Calculations on tetrataenite (FeNi) (+1% equibiaxial strain in (110)) with SevenNet-l3i5 (machine-learned potential) yield an E_strained − E_unstrained of 1.023 meV/atom and a mean in-plane stress (negative in compression) of 1.414 GPa.

Calculations on Sc2O (space group P63mc) (on the lattice of Sc2N) with r2SCAN+D3(BJ) yield a D(E) averaged from about 0.2 eV below to about 0.2 eV above EF of 0.883 states/eV per atom.

With MS2, we obtain for hexagonal CrN (space group P-6m2) (same cell size and shape as MoN) a D(E) averaged from about 0.2 eV below to about 0.2 eV above EF of 0.536 states/eV per atom, a Fermi-surface average of vF of 3.571 10⁵ m/s, an electron spin polarization in an energy window around EF of 30.94 % and a maximum spin magnetic moment on a single atom of 2.666 μB. In experiments on unstrained CrN (phase not stated), the ordered moment is 2.4 μB (for Cr, 77 K).

Calculations on rhombohedral HfSrO3 (space group R-3c) with DD-RSH-CAM yield a calculated bandgap energy of 6.90 eV. Experimentally, HfSrO3 (cubic perovskite, Pm-3m) has a band gap of 6.1 eV.

Calculations on tetragonal Si3C (space group P-4m2) (-0.8% equibiaxial strain in (001)) with r2SCAN yield a D(E) averaged from about 0.2 eV below to about 0.2 eV above EF of 0.103 states/eV per atom, an intraband plasma frequency ωp (isotropic average) of 1.547 eV, an intraband plasma frequency ωp (E ∥ ab) of 1.669 eV, a c-axis unscreened plasma energy of 1.269 eV, a bulk resistivity × MFP, directional mean of 90.03 10⁻¹⁶ Ω m² and a resistivity–mean free path product in the basal plane of 79.68 10⁻¹⁶ Ω m².

Calculations on trigonal Zn6SSe5 (space group P3m1) with PET-OMat-S (machine-learned potential) yield a lowest zone-center optical phonon frequency (negative if imaginary) of 32.79 cm-1, a directionally averaged lattice thermal conductivity κL at 300 K of 10.61 W/(m·K), a lattice thermal conductivity perpendicular to the c axis at 300 K of 10.90 W/(m·K), a phonon thermal conductivity along the c-axis at 300 K of 10.03 W/(m·K) and an average lattice thermal conductivity of the isotopically pure crystal at 300 K of 10.99 W/(m·K).

Calculations on cubic HfSrF6 (space group Fm-3m) (starting from the Fm-3m structure) with r2SCAN (remark: without LO-TO splitting) yield an ω_max(Γ) of 629 cm-1.

With r2SCAN, we obtain for monoclinic InBiO3 (space group Cm) a volume per atom of 16.2 Å3/atom. Measurements on InBiO3 (Pna21) find a volume of 13.99 Å³/atom (diffraction).

Calculations on monoclinic SiO2 (space group C2) (ε_[100] = -1.5%, uniaxial) with Tersoff (force field) yield an E_strained − E_unstrained of 0.969 meV/atom and a uniaxial tensile stress (negative in compression) of -1.072 GPa.

Calculations on tetragonal TiZrSi (space group I4/mmm) with MACE-MPA-0 (machine-learned potential) yield a lowest zone-center optical phonon frequency (negative if imaginary) of 121.7 cm-1.

Calculations on monoclinic Hg3As2I2 (space group C2/m) with r2SCAN+D3(BJ) yield a minimum first-shell coordination distance d_min of Hg of 2.522 Å and a longest Hg bond length in the first coordination shell of 3.145 Å.

With r2SCAN, we obtain for CaCo2SiSb (space group I4mm) (+2.4% biaxial strain in the (001) plane) a volume per atom of 17.4 Å3/atom.